{"formula": "ordered Sr0.5Ca0.5TiO3", "sg": "Imm2", "xc": "SevenNet-l3i5 (machine-learned potential)", "heat of formation [eV per atom]": -3.13}
{"formula": "Sc2AlN3", "sg": "P-3m1", "xc": "PBEsol", "remark": "doubtful: the gap is so narrow that the bands may be inverted", "harmonic average of the effective mass of holes over crystal directions [m_0]": 0.425}
{"formula": "MgAl2O4", "sg": "I4/mmm", "xc": "PBEsol", "mean atomic volume [A^3/atom]": 9.9, "experimental value": "MgAl2O4 (Fd-3m): volume = 9.42 Å³/atom (diffraction)"}
{"formula": "MnFe2Pd3Ni6", "sg": "Pmm2", "xc": "MACE-MPA-0 (machine-learned potential)", "heat of formation [eV per atom]": -0.09}
{"formula": "LiAgNb2O6", "sg": "R3", "case": "+3.6% biaxial strain in the (0001) plane", "xc": "PBE", "remark": "doubtful", "harmonic average of the effective mass of holes over crystal directions [m_0]": 2.673}
{"formula": "TaSe2", "case": "sheet, -0.75% uniaxial strain along a shortest lattice vector", "xc": "PBE", "wavenumber of the lowest-lying optical phonon at the Brillouin zone centre (negative if imaginary) [cm⁻¹]": 130.6}
{"formula": "InS", "sg": "R3m", "xc": "PBEsol", "computed energy band gap [eV]": 0.62, "experimental value": "InS (Pnnm): band gap = 1.9 eV (single crystal, 300 K, optical measurements)"}
{"formula": "KLaSn2O6", "sg": "P4/mmm", "case": "at 7.5 GPa", "xc": "r2SCAN", "change in cell volume [%]": -3.985}
{"formula": "NbWS2Se2", "sg": "Pm", "xc": "rSCAN", "density of states N(E) averaged over approximately E_F ± 0.4 eV [states/eV per atom]": 0.359}
{"formula": "CuIn4GaS8", "sg": "F-43m", "case": "(111) plane strained biaxially by +2%, remaining dimensions unchanged", "xc": "PBE", "mean nearest-neighbour (NN) spacing [Å]": 2.465, "smallest first-neighbour distance of copper [Å]": 2.368, "first-shell Cu bond distance (max.) [Å]": 2.397}
{"formula": "Co2NiSi6", "sg": "Cmcm", "xc": "GFN1-xTB (tight binding)", "E − E(I4/mmm ordering) [meV per atom]": -1.750}
{"formula": "ZrPbTe4", "sg": "Cmc2_1", "xc": "r2SCAN", "remark": "doubtful: it includes the strain energy of another functional's geometry", "heat of formation [eV per atom]": -0.61}
{"formula": "Ta2Zr2C3Si", "sg": "R3m", "xc": "revPBE", "remark": "doubtful: it includes the strain energy of another functional's geometry", "heat of formation [eV per atom]": -0.66}
{"formula": "Al2B3N5", "sg": "R3m", "case": "+1.5% [0001] uniaxial strain", "xc": "PBEsol", "computed energy band gap [eV]": 2.41}
{"formula": "Ga4SeS3", "sg": "P3m1", "case": "+0.8% biaxial strain in the (0001) plane", "xc": "PBE+D3", "electron effective mass m* [m_0]": 0.17}
{"formula": "Y2AlAs3", "sg": "P-6m2", "xc": "PBEsol", "mean atomic volume [A^3/atom]": 22.4}